Relaxed structures from a DFT study of interstitial N in WO3 (P21/c)

They can include metastable forms and reference structures, such as a clean host or a free molecule. Learned potentials proposed many of the starting structures, and made any amorphous part.

A periodic cell (1 N, 48 O and 16 W atoms, charge +5), relaxed in DD-RSH-CAM with forces of up to 0.22 eV/Å left:
65
Lattice="0 -10.3897 0 10.5708 0 0.0118 5.0934 -5.1948 7.7434" pbc="T T T"
O 0.819 -8.441 0.038
O 9.753 -7.021 0.017
O 6.414 -3.543 0.012
O 4.129 -1.557 0.048
O 3.985 -6.616 0.059
O 9.341 -1.375 0.064
N 10.59 -7.687 0.546
O 2.482 -10.528 1.534
O 7.679 -5.271 1.603
W 6.574 -9.18 1.682
W 1.229 -4.009 1.688
O 5.124 -10.23 1.774
O 10.637 -7.625 1.806
O 10.347 -5.143 1.832
W 6.407 -3.839 1.765
O 7.839 -10.465 1.89
O 10.452 -10.185 1.908
O 2.503 -5.29 1.889
O 5.082 -4.978 1.866
W 3.944 -1.412 1.856
O 2.628 -7.918 2.038
O 8.076 -7.827 2.038
O 5.393 -7.621 2.009
O 2.781 -2.705 2.007
O 8.019 -2.739 2.022
O 10.72 -2.464 2.019
W 9.203 -11.801 2.203
W 11.968 -9.347 2.221
W 3.911 -6.604 2.197
W 8.923 -6.3 2.273
O 5.429 -2.362 2.314
O 3.624 -11.218 3.719
O 6.552 -9.16 3.836
O 6.706 -4.166 3.753
O 9.233 -11.626 3.909
O 3.923 -6.426 3.904
O 11.808 -4.01 3.856
O 11.986 -9.41 3.957
O 8.908 -6.114 3.98
O 5.03 -13.035 5.253
W 3.777 -11.442 5.448
W 6.401 -3.729 5.402
O 10.347 -7.845 5.508
W 6.654 -9.107 5.55
W 11.947 -3.899 5.57
O 7.667 -12.918 5.741
O 13.089 -12.889 5.7
O 7.748 -7.669 5.75
O 10.368 -13.119 5.796
O 5.239 -10.508 5.82
O 7.889 -10.347 5.841
O 5.091 -7.891 5.782
O 13.003 -7.733 5.796
W 11.677 -8.896 5.855
O 10.482 -5.275 5.893
O 5.279 -5.186 5.948
O 13.153 -5.178 5.869
O 10.547 -10.459 5.991
W 9.026 -6.256 6.015
W 9.267 -11.746 6.092
O 13.177 -10.33 6.134
W 4.019 -6.504 6.088
O 7.812 -5.032 6.207
O 11.784 -14.18 7.722
O 6.422 -9.053 7.729

A periodic cell (1 N, 48 O and 16 W atoms, charge +3), relaxed in DD-RSH-CAM with forces of up to 0.70 eV/Å left:
65
Lattice="0 -10.3897 0 10.5708 0 0.0118 5.0934 -5.1948 7.7434" pbc="T T T"
O 4.132 -6.696 0.048
O 9.167 -6.724 0.038
O 1.381 -3.514 0.002
O 9.309 -1.437 0.036
O 6.108 -9.001 0.194
N 5.071 -9.58 0.394
O 5.054 -10.027 1.567
W 1.106 -9.023 1.651
O 2.469 -5.328 1.685
O 10.374 -4.95 1.669
W 1.342 -4.001 1.742
W 6.393 -3.79 1.665
O 2.462 -10.506 1.798
O 7.682 -10.509 1.758
O 10.333 -10.196 1.818
O 7.741 -5.317 1.834
O 5.077 -5.007 1.831
O 5.402 -2.29 1.925
O 2.801 -7.93 1.984
O 10.726 -7.528 1.969
O 8.031 -2.74 2.007
W 9.173 -6.298 2.137
O 10.723 -2.424 2.148
W 9.249 -11.822 2.193
W 3.724 -11.707 2.153
O 8.168 -7.966 2.24
W 3.992 -6.631 2.196
O 2.75 -2.786 2.222
W 6.838 -9.083 2.326
O 5.508 -7.653 2.273
O 11.777 -4.189 3.743
O 3.979 -11.404 3.824
O 11.809 -9.199 3.799
O 9.254 -6.218 3.847
O 6.493 -3.971 3.801
O 9.087 -11.508 3.881
O 3.772 -6.297 3.871
O 6.54 -9.492 3.992
W 11.696 -3.793 5.432
W 11.868 -9.103 5.518
W 6.584 -3.899 5.524
O 10.264 -13.159 5.585
O 12.904 -12.904 5.615
O 7.648 -7.701 5.582
O 4.981 -13.106 5.677
O 7.674 -12.884 5.714
O 10.259 -7.96 5.671
O 4.99 -7.909 5.654
O 12.943 -7.668 5.7
O 13.145 -10.339 5.845
O 7.838 -5.162 5.822
O 10.528 -10.517 5.868
W 6.405 -8.917 5.883
O 5.174 -5.277 5.864
O 10.553 -5.337 5.918
W 9.23 -6.529 6.019
W 14.498 -11.716 6.08
W 9.098 -11.566 6.089
O 5.231 -10.48 6.112
O 7.852 -10.293 6.103
W 14.313 -6.319 6.088
O 13.052 -5.038 6.095
O 6.362 -14.15 7.681
O 11.649 -8.952 7.696
O 9.01 -6.688 7.736

A periodic cell (1 N, 48 O and 16 W atoms, charge +2, net moment 1 μB), relaxed in DD-RSH-CAM with forces of up to 0.20 eV/Å left:
65
Lattice="0 -10.3897 0 10.5708 0 0.0118 5.0934 -5.1948 7.7434" pbc="T T T"
O 9.257 -6.609 0.069
O 3.973 -1.395 0.069
O 3.926 -6.883 0.16
O 10.407 -10.318 1.539
O 7.844 -10.477 1.626
W 9.202 -1.503 1.564
W 1.21 -9.166 1.656
W 6.562 -9.193 1.668
O 2.52 -5.274 1.733
O 5.12 -5.115 1.667
W 1.271 -4 1.672
W 6.487 -3.976 1.677
O 2.526 -10.42 1.904
O 5.157 -10.275 1.87
O 7.811 -5.231 1.907
O 10.415 -5.074 1.863
O 5.356 -2.483 2.04
O 7.95 -7.869 2.051
O 10.639 -7.689 2.05
O 2.667 -2.673 2.057
O 7.979 -2.636 2.121
O 10.619 -2.423 2.108
W 3.883 -11.759 2.221
O 2.669 -7.861 2.248
O 5.345 -7.675 2.219
W 3.916 -6.635 2.154
W 9.171 -6.549 2.223
O 9.17 -10.968 3.818
N 9.189 -9.829 3.818
O 3.901 -11.595 3.935
O 11.583 -9.375 3.873
O 6.64 -9.336 3.868
O 9.187 -6.396 3.937
O 3.873 -6.099 3.895
O 6.406 -4.086 3.852
O 11.812 -4.05 3.859
O 10.238 -13.023 5.538
O 7.727 -12.844 5.522
O 5.016 -7.89 5.484
O 12.962 -7.712 5.472
W 6.603 -3.841 5.542
W 11.664 -3.74 5.544
W 11.853 -9.083 5.567
W 6.43 -8.974 5.555
O 12.953 -12.914 5.739
O 7.688 -7.717 5.741
W 3.819 -6.304 5.738
O 5.038 -13.137 5.791
O 10.314 -7.934 5.815
O 5.225 -10.48 5.948
O 13.119 -10.353 5.885
O 10.506 -5.262 5.949
O 7.839 -5.131 5.883
O 5.214 -5.292 6.027
O 13.107 -5.128 6.008
W 14.496 -11.701 6.101
O 10.476 -10.527 6.129
O 7.829 -10.358 6.11
W 9.208 -6.504 6.098
W 9.086 -11.606 6.241
O 14.298 -6.991 7.588
O 6.56 -14.051 7.729
O 11.549 -14.045 7.727
O 6.3 -8.886 7.718
O 11.795 -8.908 7.727

A periodic cell (1 N, 48 O and 16 W atoms, net moment 1 μB), relaxed in DD-RSH-CAM with forces of up to 0.15 eV/Å left:
65
Lattice="0 -10.3897 0 10.5708 0 0.0118 5.0934 -5.1948 7.7434" pbc="T T T"
O 3.991 -6.722 0.015
O 4.123 -1.502 0.027
O 9.277 -1.521 0.02
O 9.378 -6.652 0.069
W 1.273 -9.321 1.626
W 6.468 -4.018 1.645
O 2.488 -10.625 1.68
W 6.747 -9.043 1.681
O 2.417 -5.365 1.726
O 7.699 -5.344 1.695
W 1.424 -3.866 1.66
O 7.761 -10.531 1.756
O 10.342 -10.256 1.786
O 5.029 -5.072 1.78
O 10.29 -4.866 1.825
O 5.126 -10.227 1.882
O 2.711 -8.008 2.017
O 8.053 -7.882 1.995
O 7.997 -2.784 2.039
O 2.776 -2.739 2
O 5.371 -7.661 2.094
O 10.691 -2.405 2.097
W 9.172 -11.842 2.188
W 4.085 -11.638 2.196
N 10.72 -7.64 2.217
W 3.882 -6.655 2.166
O 5.414 -2.478 2.156
W 9.276 -6.283 2.278
O 11.079 -6.839 3.114
O 11.835 -9.387 3.824
O 6.588 -9.245 3.824
O 6.528 -4.159 3.832
O 11.853 -4.046 3.823
O 3.845 -11.482 3.893
O 9.101 -11.548 3.891
O 3.795 -6.358 3.863
O 8.816 -6.188 3.952
W 6.454 -9.01 5.531
W 11.708 -9.035 5.516
O 10.273 -7.945 5.547
W 6.437 -3.841 5.526
W 11.751 -3.811 5.53
O 5.001 -13.141 5.608
O 10.292 -13.143 5.621
O 4.991 -7.956 5.597
O 7.675 -12.939 5.659
O 12.987 -12.92 5.727
O 12.953 -7.755 5.671
O 7.679 -7.723 5.747
O 5.276 -10.526 5.912
O 10.532 -10.547 5.927
O 5.229 -5.355 5.905
O 10.526 -5.328 5.864
O 7.858 -10.344 5.959
O 13.144 -10.341 6.02
O 13.122 -5.162 5.96
W 9.099 -11.634 6.052
W 14.413 -11.602 6.111
W 9.1 -6.4 6.071
W 14.379 -6.444 6.059
O 7.828 -5.127 6.096
O 6.304 -14.126 7.693
O 11.674 -14.106 7.708
O 6.386 -8.893 7.69
O 11.572 -8.906 7.691

A periodic cell (1 N, 48 O and 16 W atoms, charge -1), relaxed in DD-RSH-CAM with forces of up to 0.16 eV/Å left:
65
Lattice="0 -10.3897 0 10.5708 0 0.0118 5.0934 -5.1948 7.7434" pbc="T T T"
O 4.084 -6.678 0.009
O 9.276 -1.514 0.02
O 1.234 -8.691 0.055
O 9.179 -6.678 0.05
W 6.507 -9.258 1.645
W 6.54 -3.77 1.644
O 2.428 -10.529 1.712
W 1.355 -8.958 1.749
O 7.661 -5.229 1.726
W 1.254 -4.117 1.665
O 7.771 -10.516 1.792
O 5.044 -10.254 1.755
O 10.439 -10.316 1.808
O 2.545 -5.351 1.771
O 10.38 -5.169 1.803
O 5.106 -5.014 1.802
O 3.085 -8.06 1.951
O 7.937 -2.659 2.035
O 7.963 -7.948 2.066
O 5.577 -7.606 2.085
O 2.634 -2.752 2.084
O 10.615 -2.575 2.074
O 5.282 -2.424 2.1
W 3.746 -11.748 2.178
W 9.353 -11.691 2.169
W 4.102 -6.558 2.174
W 8.961 -6.524 2.241
N 10.431 -7.731 2.34
O 11.633 -7.244 2.534
O 6.478 -9.355 3.837
O 11.787 -4.163 3.834
O 3.75 -11.455 3.88
O 9.214 -11.525 3.893
O 11.854 -9.369 3.869
O 3.956 -6.351 3.893
O 6.487 -4.038 3.876
O 8.91 -6.135 3.971
W 6.567 -9.16 5.55
W 11.694 -8.946 5.541
O 10.247 -7.893 5.521
W 11.857 -3.955 5.546
O 4.936 -13.108 5.646
O 12.92 -12.897 5.644
O 7.624 -7.713 5.65
O 12.948 -7.674 5.644
W 6.408 -3.748 5.564
O 10.29 -13.163 5.661
O 7.656 -12.861 5.689
O 5.005 -7.974 5.696
O 5.206 -10.533 5.947
O 10.533 -10.49 5.949
O 7.874 -10.35 5.906
O 10.484 -5.314 5.939
O 13.152 -5.153 5.904
W 9.254 -11.735 6.035
O 13.098 -10.277 6.034
W 9.022 -6.359 6.029
O 5.238 -5.298 5.994
W 14.317 -11.58 6.1
W 14.528 -6.547 6.052
O 7.774 -5.062 6.099
O 11.678 -14.173 7.678
O 6.391 -9.019 7.701
O 11.585 -8.768 7.666
O 9.041 -6.732 7.725

A periodic cell (1 N, 48 O and 16 W atoms, charge +1, net moment 2 μB), relaxed in DD-RSH-CAM with forces of up to 0.57 eV/Å left:
65
Lattice="0 -10.3897 0 10.5708 0 0.0118 5.0934 -5.1948 7.7434" pbc="T T T"
O 4.024 -6.691 0.028
O 4.097 -1.515 0.013
O 9.312 -1.448 0.03
O 9.401 -6.734 0.079
O 2.404 -10.638 1.611
W 1.401 -9.145 1.64
O 7.586 -5.351 1.632
W 6.666 -9.141 1.672
O 2.417 -5.403 1.728
W 1.373 -3.963 1.656
W 6.525 -3.732 1.671
O 7.713 -10.581 1.769
O 10.284 -5.009 1.848
O 5.045 -10.241 1.878
O 10.344 -10.166 1.891
O 2.778 -8.023 1.948
O 5.043 -5.023 1.859
O 8.062 -7.951 1.962
O 2.718 -2.76 1.981
O 7.989 -2.744 1.981
O 5.412 -7.661 2.09
W 9.005 -6.295 2.123
O 10.652 -2.454 2.08
W 9.333 -11.67 2.177
W 3.916 -11.633 2.187
W 4.049 -6.501 2.155
O 5.333 -2.443 2.187
N 10.861 -7.493 2.445
O 11.407 -6.905 3.346
O 11.915 -9.412 3.849
O 6.551 -9.278 3.815
O 8.911 -6.221 3.839
O 6.577 -4.123 3.806
O 11.826 -4.058 3.808
O 3.715 -11.464 3.881
O 9.134 -11.542 3.886
O 3.828 -6.374 3.861
O 5.003 -13.136 5.549
W 6.446 -9.035 5.523
W 11.723 -9.046 5.528
O 10.279 -7.965 5.533
W 6.439 -3.838 5.502
W 11.732 -3.84 5.517
O 10.293 -13.151 5.628
O 5.007 -7.955 5.62
O 7.687 -12.956 5.695
O 12.981 -12.955 5.738
O 7.686 -7.753 5.706
O 12.979 -7.78 5.717
O 10.516 -5.351 5.844
O 5.236 -10.548 5.887
O 10.535 -10.544 5.935
O 7.844 -10.37 5.948
O 5.236 -5.337 5.884
O 13.115 -5.185 5.926
O 7.826 -5.162 6.039
W 9.111 -11.638 6.062
W 14.395 -11.637 6.109
O 13.128 -10.376 6.093
W 9.099 -6.436 6.059
W 14.392 -6.442 6.057
O 11.633 -14.183 7.707
O 6.258 -14.062 7.712
O 6.352 -8.971 7.691
O 11.527 -8.815 7.708

A periodic cell (1 N, 48 O and 16 W atoms, charge +1), relaxed in DD-RSH-CAM with forces of up to 0.20 eV/Å left:
65
Lattice="0 -10.3897 0 10.5708 0 0.0118 5.0934 -5.1948 7.7434" pbc="T T T"
O 4.02 -6.678 0.025
O 4.108 -1.522 0.011
O 9.321 -1.434 0.029
O 9.408 -6.737 0.087
O 2.385 -10.695 1.626
W 1.41 -9.176 1.628
O 7.529 -5.376 1.609
W 6.676 -9.119 1.678
W 1.387 -3.938 1.67
W 6.545 -3.751 1.65
O 7.697 -10.587 1.774
O 2.375 -5.432 1.76
O 5.049 -10.246 1.885
O 10.32 -10.142 1.893
O 2.75 -8.035 1.926
O 5.017 -5.023 1.854
O 10.262 -5.014 1.856
O 8.064 -7.956 1.97
O 2.729 -2.787 1.99
O 7.99 -2.745 1.963
O 5.379 -7.675 2.078
W 9.005 -6.274 2.132
O 10.646 -2.45 2.068
W 9.322 -11.659 2.17
W 3.945 -11.628 2.197
W 4.037 -6.485 2.156
O 5.313 -2.477 2.177
N 10.851 -7.48 2.493
O 11.405 -6.922 3.357
O 11.923 -9.421 3.832
O 6.55 -9.269 3.819
O 8.881 -6.224 3.843
O 6.582 -4.117 3.803
O 11.819 -4.052 3.814
O 3.74 -11.474 3.892
O 9.134 -11.543 3.877
O 3.832 -6.377 3.865
O 5.014 -13.127 5.549
W 6.451 -9.034 5.527
W 11.738 -9.044 5.508
O 10.314 -7.931 5.486
W 6.448 -3.833 5.498
W 11.735 -3.835 5.523
O 10.304 -13.136 5.635
O 5.019 -7.948 5.63
O 7.7 -12.954 5.687
O 12.992 -12.957 5.745
O 7.703 -7.762 5.72
O 13.001 -7.79 5.716
O 5.241 -10.543 5.901
O 10.531 -10.524 5.927
O 7.843 -10.369 5.944
O 5.238 -5.332 5.872
O 10.514 -5.335 5.856
O 13.112 -5.187 5.925
O 7.831 -5.162 6.04
W 9.115 -11.632 6.06
W 14.402 -11.637 6.115
O 13.131 -10.377 6.089
W 9.103 -6.431 6.062
W 14.399 -6.437 6.053
O 11.641 -14.173 7.713
O 6.257 -14.068 7.7
O 6.36 -8.973 7.703
O 11.522 -8.804 7.692

A periodic cell (1 N, 48 O and 16 W atoms, charge +2, net moment 1 μB), relaxed in HSE06 with forces of up to 0.17 eV/Å left:
65
Lattice="0 -10.3897 0 10.5708 0 0.0118 5.0934 -5.1948 7.7434" pbc="T T T"
O 4.07 -6.772 0.041
O 9.163 -6.737 0.049
O 3.821 -1.599 0.028
O 9.386 -1.606 0.039
O 6.647 -8.534 0.178
W 1.289 -3.969 1.505
W 1.166 -9.068 1.643
O 2.507 -5.271 1.593
O 10.423 -5.007 1.618
O 7.795 -10.509 1.701
O 10.39 -10.276 1.745
O 5.105 -10.241 1.692
O 5.103 -5.062 1.737
W 6.449 -3.868 1.655
O 2.482 -10.51 1.817
O 7.778 -5.287 1.83
W 6.551 -9.287 2.008
O 10.679 -7.603 1.985
O 5.386 -2.397 2.001
O 2.732 -7.917 2.066
O 8.039 -2.723 2.083
W 9.291 -11.837 2.219
W 3.769 -11.744 2.211
W 3.957 -6.607 2.199
W 9.089 -6.503 2.199
O 8.032 -7.927 2.332
O 5.413 -7.65 2.316
O 2.698 -2.797 2.279
O 10.762 -2.51 2.261
O 11.76 -9.264 3.808
O 6.473 -4.067 3.797
O 9.149 -11.459 3.907
O 3.962 -11.434 3.907
O 6.509 -9.554 3.855
O 3.747 -6.181 3.887
O 9.35 -6.158 3.903
N 11.76 -5.8 3.939
O 11.787 -4.651 3.944
W 11.775 -9.04 5.531
O 4.988 -7.955 5.495
O 7.67 -7.678 5.455
W 6.492 -3.828 5.518
O 10.282 -13.214 5.62
O 7.669 -12.856 5.625
O 12.927 -12.892 5.607
W 6.461 -8.953 5.593
O 4.975 -13.146 5.654
O 10.269 -7.937 5.658
O 12.961 -7.669 5.652
O 10.592 -10.56 5.947
O 13.192 -10.301 5.905
O 5.274 -5.354 5.926
O 7.897 -5.116 5.895
W 9.114 -11.592 6.082
W 14.473 -11.612 6.092
O 5.318 -10.515 6.131
O 7.912 -10.259 6.065
W 9.178 -6.422 6.097
W 14.39 -6.398 6.094
W 11.745 -14.068 6.197
O 13.15 -5.059 6.166
O 10.59 -5.307 6.272
O 6.447 -8.638 7.587
O 6.418 -14.11 7.663
O 11.703 -8.899 7.677

A periodic cell (1 N, 48 O and 16 W atoms, charge +3), relaxed in r2SCAN with forces of up to 1.38 eV/Å left:
65
Lattice="0 -10.3897 0 10.5708 0 0.0118 5.0934 -5.1948 7.7434" pbc="T T T"
O 1.372 -3.423 0.001
O 3.954 -1.593 0.012
O 6.156 -8.933 0.148
O 4.084 -6.766 0.069
O 9.189 -6.845 0.055
O 9.287 -1.54 0.054
N 5.052 -9.57 0.332
O 5.037 -9.992 1.525
O 2.404 -5.386 1.629
O 10.288 -4.872 1.609
O 2.415 -10.558 1.7
O 7.645 -10.573 1.704
O 10.275 -10.138 1.749
W 1.111 -8.993 1.658
O 7.661 -5.395 1.729
W 1.325 -3.992 1.736
W 6.398 -3.774 1.671
O 5.006 -4.949 1.754
O 10.781 -7.458 2.049
O 5.464 -2.234 2.013
O 2.824 -7.979 2.079
W 9.158 -6.285 2.122
O 8.093 -2.806 2.09
W 9.27 -11.812 2.204
W 3.715 -11.712 2.16
W 4 -6.615 2.197
O 10.804 -2.354 2.227
W 6.849 -9.102 2.307
O 8.241 -8.027 2.322
O 5.547 -7.607 2.304
O 2.817 -2.855 2.294
O 3.937 -11.312 3.85
O 11.825 -9.326 3.78
O 11.761 -4.257 3.751
O 6.515 -4.099 3.781
O 9.099 -11.409 3.907
O 3.793 -6.188 3.889
O 9.203 -6.117 3.86
O 6.522 -9.567 3.985
W 11.875 -9.112 5.524
O 7.552 -7.597 5.533
W 6.594 -3.915 5.532
W 11.671 -3.799 5.454
O 4.904 -13.187 5.57
O 10.154 -13.249 5.557
O 7.588 -12.787 5.634
O 12.815 -12.809 5.578
O 10.159 -8.066 5.566
O 4.879 -8.009 5.601
O 12.842 -7.562 5.609
O 10.624 -10.608 5.941
O 13.245 -10.237 5.941
W 6.381 -8.916 5.855
O 10.677 -5.461 5.945
O 5.281 -5.373 5.938
O 7.952 -5.063 5.921
W 9.241 -6.565 6.008
W 14.507 -11.744 6.074
W 9.091 -11.566 6.088
O 7.936 -10.187 6.141
W 14.312 -6.322 6.09
O 5.322 -10.569 6.185
O 13.161 -4.932 6.165
O 6.357 -14.031 7.658
O 11.655 -8.832 7.673

A periodic cell (1 N, 48 O and 16 W atoms, charge +1), relaxed in r2SCAN with forces of up to 0.35 eV/Å left:
65
Lattice="0 -10.3897 0 10.5708 0 0.0118 5.0934 -5.1948 7.7434" pbc="T T T"
O 4.018 -6.812 0.043
O 4.077 -1.626 0.034
O 9.36 -6.822 0.098
O 9.32 -1.577 0.053
O 7.481 -5.449 1.544
O 2.346 -10.762 1.571
W 1.414 -9.191 1.616
O 7.661 -10.649 1.682
W 6.707 -9.104 1.679
O 2.349 -5.481 1.665
W 1.419 -3.914 1.668
W 6.547 -3.764 1.661
O 4.999 -10.16 1.784
O 10.281 -10.13 1.816
O 4.957 -4.958 1.789
O 10.247 -4.968 1.777
O 2.797 -8.088 2.012
O 8.121 -8.009 2.074
W 9.018 -6.246 2.125
O 2.821 -2.845 2.071
O 8.063 -2.834 2.051
W 9.317 -11.667 2.173
W 3.975 -11.598 2.186
O 5.448 -7.61 2.174
W 4.031 -6.48 2.161
O 5.418 -2.384 2.248
O 10.719 -2.416 2.172
N 10.848 -7.477 2.461
O 11.398 -6.915 3.372
O 11.881 -9.48 3.804
O 6.556 -9.407 3.801
O 6.558 -4.234 3.786
O 11.834 -4.177 3.799
O 3.766 -11.355 3.907
O 9.107 -11.437 3.904
O 3.804 -6.268 3.894
O 8.903 -6.131 3.869
O 4.901 -13.22 5.491
O 10.195 -13.231 5.548
W 11.713 -9.054 5.508
W 6.44 -9.043 5.523
O 4.914 -8.044 5.541
O 10.205 -8.016 5.455
W 6.421 -3.842 5.495
W 11.724 -3.842 5.523
O 7.588 -12.847 5.593
O 12.887 -12.841 5.638
O 12.901 -7.691 5.649
O 7.595 -7.647 5.614
O 10.608 -5.423 5.939
O 5.336 -10.63 5.982
O 10.618 -10.614 6
O 7.931 -10.265 6.046
O 5.335 -5.424 5.961
O 13.208 -5.08 6.028
W 9.11 -11.646 6.064
W 14.396 -11.639 6.108
O 13.209 -10.273 6.132
W 14.399 -6.451 6.062
W 9.096 -6.432 6.065
O 7.919 -5.053 6.109
O 6.281 -13.979 7.674
O 11.661 -14.036 7.693
O 6.369 -8.835 7.684
O 11.541 -8.732 7.68

A periodic cell (48 O and 16 W atoms), relaxed in DD-RSH-CAM with forces of up to 0.17 eV/Å left:
64
Lattice="0 -10.3897 0 10.5708 0 0.0118 5.0934 -5.1948 7.7434" pbc="T T T"
O 3.973 -6.661 0.04
O 9.265 -6.669 0.035
O 3.983 -1.481 0.038
O 9.262 -1.47 0.044
W 1.233 -9.154 1.671
W 6.543 -9.179 1.671
W 1.251 -3.985 1.664
W 6.513 -3.96 1.672
O 2.493 -10.453 1.756
O 7.798 -10.471 1.844
O 5.107 -10.243 1.767
O 10.386 -10.237 1.801
O 2.504 -5.277 1.839
O 7.774 -5.255 1.769
O 5.093 -5.042 1.792
O 10.386 -5.043 1.776
O 5.395 -7.637 2.039
O 10.692 -2.436 2.046
O 2.704 -7.886 2.081
O 7.986 -7.877 2.085
O 10.664 -7.618 2.119
O 2.708 -2.688 2.08
O 7.997 -2.693 2.08
O 5.384 -2.422 2.121
W 3.899 -11.759 2.198
W 9.21 -11.782 2.205
W 3.922 -6.586 2.199
W 9.185 -6.562 2.204
O 6.485 -9.263 3.831
O 11.78 -9.267 3.85
O 6.5 -4.081 3.848
O 11.768 -4.07 3.841
O 9.213 -11.555 3.916
O 3.836 -11.45 3.895
O 3.928 -6.353 3.909
O 9.126 -6.258 3.901
W 6.594 -9.115 5.548
W 11.706 -8.962 5.547
W 6.419 -3.768 5.542
O 4.967 -13.106 5.616
O 10.249 -7.916 5.628
W 11.88 -3.92 5.556
O 10.293 -13.16 5.743
O 7.663 -12.876 5.675
O 12.952 -12.874 5.66
O 5.004 -7.964 5.732
O 7.663 -7.681 5.658
O 12.944 -7.675 5.677
O 5.243 -10.508 5.944
O 7.88 -10.33 5.872
O 13.168 -5.134 5.881
O 10.54 -10.509 5.968
O 13.124 -10.28 5.993
O 5.255 -5.313 5.967
O 10.534 -5.318 5.956
O 7.842 -5.089 5.998
W 9.238 -11.735 6.069
W 14.369 -11.562 6.08
W 14.525 -6.54 6.074
W 9.086 -6.368 6.08
O 6.342 -14.056 7.712
O 11.736 -14.145 7.706
O 6.446 -8.952 7.699
O 11.631 -8.864 7.716

A periodic cell (1 N, 48 O and 16 W atoms, charge +2, net moment 1 μB), relaxed in DD-RSH-CAM with forces of up to 0.18 eV/Å left:
65
Lattice="0 -10.3897 0 10.5708 0 0.0118 5.0934 -5.1948 7.7434" pbc="T T T"
O 4.08 -6.7 0.033
O 9.151 -6.677 0.036
O 3.815 -1.534 0.02
O 9.404 -1.539 0.035
O 6.653 -8.596 0.172
W 1.294 -3.982 1.506
O 2.551 -5.227 1.638
O 10.474 -5.061 1.632
O 5.165 -10.294 1.719
W 1.168 -9.075 1.65
W 6.452 -3.879 1.661
O 7.844 -10.458 1.751
O 10.447 -10.323 1.813
O 5.156 -5.105 1.801
O 2.541 -10.453 1.866
O 10.634 -7.651 1.947
O 7.831 -5.232 1.875
W 6.561 -9.287 2.012
O 2.691 -7.866 2.01
O 8 -2.671 2.022
O 5.339 -2.447 1.957
W 9.286 -11.844 2.217
W 3.774 -11.74 2.207
W 3.951 -6.609 2.196
W 9.093 -6.498 2.195
O 2.649 -2.739 2.229
O 10.712 -2.563 2.224
O 7.985 -7.871 2.291
O 5.363 -7.697 2.263
O 11.764 -9.185 3.825
O 6.478 -3.99 3.816
O 3.971 -11.497 3.898
O 9.14 -11.533 3.903
O 6.505 -9.487 3.855
O 3.741 -6.246 3.882
O 9.362 -6.208 3.889
N 11.765 -5.768 3.942
O 11.783 -4.629 3.941
W 11.78 -9.028 5.537
O 5.037 -7.906 5.529
O 7.708 -7.724 5.502
W 6.495 -3.824 5.527
O 12.97 -12.95 5.638
W 6.463 -8.952 5.597
O 10.333 -13.159 5.65
O 5.024 -13.101 5.708
O 7.715 -12.914 5.691
O 10.312 -7.891 5.71
O 13.003 -7.715 5.708
O 7.851 -5.165 5.846
O 10.533 -10.507 5.898
O 13.137 -10.354 5.853
O 5.22 -5.307 5.883
O 7.858 -10.313 6.021
W 9.108 -11.584 6.079
W 14.462 -11.61 6.086
O 5.254 -10.469 6.084
W 9.169 -6.417 6.092
W 14.386 -6.39 6.093
O 13.104 -5.11 6.137
W 11.747 -14.084 6.195
O 10.541 -5.265 6.221
O 6.452 -8.703 7.588
O 6.409 -14.186 7.682
O 11.693 -8.972 7.694
